PET-OMAD-S+D3(BJ) (machine-learned potential) gives LuKTe2 (R-3m, no. 166) a volume per atom of 31 Å³/atom.

r²SCAN-L gives PtNb (P4/mmm, no. 123) a volume per atom of 16 Å³/atom.

DFT (LDA) predicts that CdMgS2 (R3m, no. 160) has a volume per atom of 23 Å³/atom.

HSE06+D3(BJ) predicts that ZrWS4 (P2/m) has a volume per atom of 18 Å³/atom.

r²SCAN+rVV10 predicts that MgCdZnO3 (P-3m1) has a volume per atom of 11 Å³/atom.

optB86b-vdW predicts that Sn3PbSe2Te2 (Fmm2) has a volume per atom of 31 Å³/atom.

AM05 predicts that Hg2Cd3S4Te (R3m, no. 160) has a volume per atom of 27 Å³/atom.

HISS gives CuPt4Ta3 (Pmmm, no. 47) a volume per atom of 15 Å³/atom.

SevenNet-0 (machine-learned potential) predicts that PtCuF6 (R-3, no. 148) (ε_[0001] = -1%, uniaxial) has a volume per atom of 13 Å³/atom. As measured, unstrained PtCuF6 (P-1) has a volume of 12.28 Å³/atom (diffraction).

MACE-MPA-0 (machine-learned potential) predicts that Cu2La4O (I4/mmm, no. 139) has a volume per atom of 26 Å³/atom.

HISS gives ZnPb3S3Te (R3m, no. 160) a volume per atom of 29 Å³/atom.

PET-OMat-S (machine-learned potential) predicts that Cu3Au-type Pt3Ti has a volume per atom of 15 Å³/atom. Measurements on it find a volume of 14.80 Å³/atom (diffraction).

WC predicts that PbMo3 (Pm-3n, no. 223) has a volume per atom of 17 Å³/atom.

DFT-HSE06 predicts that Ga2Al2As3Sb (C2) (-3% biaxial strain in the (001) plane) has a volume per atom of 23 Å³/atom.

HSE12s predicts that rutile VO2 (under 10 GPa pressure) has a volume per atom of 9 Å³/atom. Experimentally, VO2 (P42/mnm) at ambient pressure has a volume of 9.77 Å³/atom (diffraction).

DFT (LDA) predicts that GeSi7 (P3m1, no. 156) (-0.5% equibiaxial strain in (10-10)) has a volume per atom of 20 Å³/atom.